{"formula": "Co3RuP2", "sg": "Pmn21", "xc": "r2SCAN+rVV10", "net magnetic moment μ [μ_B/atom]": 0.47}
{"formula": "Ba3In2P4", "sg": "C2/c", "xc": "DFT (r2SCAN)", "elastic shear modulus [GPa]": 23, "Young modulus [GPa]": 59}
{"formula": "Li3BN2", "sg": "C2/c", "measured": "Li3BN2 (P42/mnm): formation enthalpy = -534.5 kJ/mol (high-temperature oxide melt drop solution calorimetry)", "xc": "r2SCAN+rVV10", "E_f [eV/atom]": -0.96}
{"formula": "KRuO2(OH)", "sg": "I41/amd", "xc": "DFT (r2SCAN)", "volume [A^3/atom]": 12.4}
{"formula": "NbFeGe", "sg": "Pnma", "xc": "DFT (r2SCAN)", "maximum atomic magnetic moment μ_max [μB]": 2.62, "saturation magnetisation μ_0M_s [T]": 0.00, "spin polarization ratio at the Fermi energy (absolute value) [%]": 0.0, "magnetic energy difference ΔE = E_other − EFM (lowest-energy other order) [meV per magnetic atom]": -37}
{"formula": "LiN3", "sg": "C2/m", "xc": "DFT (r2SCAN)", "volume [A^3/atom]": 10.7}
{"formula": "CuTa2S4", "sg": "R3m", "xc": "DFT (r2SCAN)", "net magnetic moment μ [μ_B/atom]": 0.00}
{"formula": "Ba5PdCdPb", "sg": "Fmmm", "xc": "DFT (r2SCAN)", "E_f [eV/atom]": -0.49}
{"formula": "NaV2F6", "sg": "P42nm", "xc": "r2SCAN+U", "D_calc [g cm⁻³]": 3.57}
{"formula": "wurtzite LiF", "xc": "r2SCAN, an upper bound", "potential well depth ΔE of the polar state [meV atom⁻¹]": -7.4, "polarisation switching energy barrier Eb [meV atom⁻¹]": 4.4}
{"formula": "Pt5Ga3", "sg": "Cmmm", "measured": "volume = 14.74 Å³/atom (diffraction)", "xc": "DFT (r2SCAN)", "volume [A^3/atom]": 14.9}
{"formula": "Ba5Rh5Ga", "sg": "Amm2", "xc": "DFT (r2SCAN)", "net magnetic moment μ [μ_B/atom]": 0.08}